Computed values

crystal & space group & case & functional & remark & result & experiment \\
\hline
C$_{4}$NbTi$_{2}$W & P2/m, No. 10 & - & anisotropic Eliashberg theory in r2SCAN & - & superconducting temperature by anisotropic Eliashberg theory in r2SCAN 12.1 K & - \\
BiHgSb & Cm, monoclinic & - & r2SCAN+rVV10 & - & net magnetic moment 0.00 μB/atom & - \\
IrPSe(010) surface & Pca2$_{1}$, orthorhombic & - & r2SCAN+rVV10 & - & ionization energy 5.63 eV & - \\
Au$_{2}$BaO$_{4}$ & I4$_{1}$/a, tetragonal & - & r2SCAN meta-GGA & - & volume 15.4 Å³/atom & volume = 15.14 Å³/atom (diffraction) \\
SiC (carborundum) & F$\bar{4}$3m, cubic & temperature: 300, grain: 20 & Boltzmann equation in PET-MAD, on a structure that the potential relaxed and DFT didn't & - & mean lattice thermal conductivity in grains of 20 nm at 300 K by the Boltzmann equation in a learned potential 36.19 W/(m K) & - \\
YNbO$_{4}$ (yttrium orthoniobate) & I4$_{1}$/amd, tetragonal & - & derived from first-order quasi-harmonic phonons in HSE06 (with r2SCAN's k-mesh correction) & - & mismatch between 5 × 10⁻⁶/K and the mean linear thermal expansion from 300 to 1000 K by HSE06 0.5 10⁻⁶/K & - \\
Ga$_{2}$ZnHf & I4/mmm, tetragonal & - & r2SCAN meta-GGA & - & resistivity at 300 K of a square wire 8 nm wide in r2SCAN 40.5 μΩ cm & - \\
Re$_{2}$TaB & Cmcm, orthorhombic & gap: HSE06 & Meep, on r2SCAN & - & mask's difference in best focus between two pitches 7.4 nm; contrast of the mask's dense lines 92.7 % & - \\
TcNb$_{9}$Hf$_{2}$ & Pmm2, orthorhombic & - & r2SCAN meta-GGA & - & resistivity at 300 K of a square wire 8 nm wide in r2SCAN 37.4 μΩ cm & - \\
VCr$_{2}$BaO$_{6}$ & Cmcm, orthorhombic & - & r2SCAN+U & - & bulk modulus 107 GPa & - \\
Tl$_{6}$CdZr & P4/mmm, tetragonal & - & r2SCAN meta-GGA & - & density 11.14 g/cm³; energy above competing phases 118 meV/atom; cohesive energy 2.34 eV/atom; states at Fermi level 0.50 per eV per atom & - \\
BeCs$_{2}$GeTe$_{4}$(001) surface & C2/c, monoclinic & - & r2SCAN+rVV10 & - & ionization energy 3.89 eV & - \\
As$_{2}$SO$_{8}$ & Cc, monoclinic & - & HSE06 hybrid DFT & - & computed band gap 3.68 eV & - \\
VCaO$_{2}$ & R$\bar{3}$m, rhombohedral & - & r2SCAN, Reuss's bound at 300 K & - & Reuss bulk modulus at 300 K by r2SCAN 144.0 GPa & - \\
C15 Fe$_{2}$Gd & Fd$\bar{3}$m, cubic & - & phonons alone in PBEsol, with the spins held in order, at 300 K & relaxed again to a volume 10% smaller than its try's & phonon-limited resistivity at 300 K 29.11 μΩ cm; phonon-limited mean free path of electrons at 300 K 4.2 nm & - \\
PtFe$_{3}$(112) surface & Immm, orthorhombic & - & r2SCAN meta-GGA & - & work function 4.74 eV & - \\